Compound, Space group, Case, experiment, Theory, Remark, Result
Ge₄La₃Pd₂, C2/m, -, -, r²SCAN, -, average distance from Pd to its 3 nearest neighbors 2.478 angstrom
CaMgHg2Zn3S7, Cm, -, -, HSE06, -, formation energy -0.9 eV/atom
AlGa₂N₃, Cc, -, "AlGa2N3 (alloy, P63mc): band gap = 4.09 eV (film, photoluminescence peak)", HSE06, -, calculated largest energy gap near the Fermi level 4.001 eV; calculated gap between the highest occupied and lowest unoccupied levels 4.001 eV
La₃Sn₂Tl₄, C2/m, -, -, optB88-vdW, -, calculated VBM–CBM gap 0.0 eV
(11-20) CuRh₃ surface, P-6m2, 5.3 Å film, -, r²SCAN, -, average nearest-neighbor distance 2.528 angstrom; slab thickness d between the centres of the outermost atoms 3.829 angstrom; shortest nearest-neighbor distance 2.444 angstrom
Sc₆SiZn₅, Cmmm, "neutral Sc-on-Zn antisite (site 2 of 3), 36-atom cell", -, r²SCAN, -, electronic density of states near the Fermi level (within about 0.4 eV) 0.750 states/eV per atom
KCuTe, P63/mmc, "(11-20) surface, 4.4 Å film", -, PBEsol, -, γ_surf 0.4 J m⁻²
AlAs₂Ga₂Sb, Pm, "neutral As vacancy (site 2 of 4), 24-atom cell, from the pure elements", -, SCAN+rVV10, doubtful: it includes the strain energy of another functional's geometry, E_form 3.8 eV
CsLuTe₂, P6₃/mmc, -, -, PBEsol, -, orientationally averaged effective hole mass (harmonic average) 0.360 m₀; Hill shear modulus 18.07 GPa; isotropic Young's modulus in the Voigt–Reuss–Hill (VRH) scheme 45.24 GPa; C11 50.13 GPa; C12 18.67 GPa
(010) Ba₂SeTe surface, Pmmn, 10.2 Å film, -, TASK, -, IP 4.2 eV
As₃Bi₄, R-3m, -, -, HSE06, doubtful, electronic density of states near the Fermi level (within about 0.4 eV) 0.467 states/eV per atom
FGeSr, -, "(11-20) slab, about 8 Å thick (on the ordered crystal's own axes), with Sn for the outermost Ge", -, PBEsol, -, CBM depth below vacuum 3.3 eV
Fe2NiTe2, Ibam, "sheet, 1 layer", -, r²SCAN+rVV10, -, calculated VBM–CBM gap 0.0 eV
Al₄Ni₃Pt, I4/mmm, "neutral Al vacancy, 32-atom cell, from the pure elements", -, HSE06, doubtful: it includes the strain energy of another functional's geometry, E_form 2.6 eV
(001) CoGeTe surface, Pbca, 5.5 Å film, -, r²SCAN, -, CBM depth below vacuum 5.0 eV
CrTaC2, P4/mmm, -, -, PBEsol, -, C12 207.2 GPa; C13 101.5 GPa; C33 628.2 GPa; C44 151.9 GPa; highest spin moment of any atom 1.850 μB; polycrystalline Poisson's ratio ν (Hill average) 0.226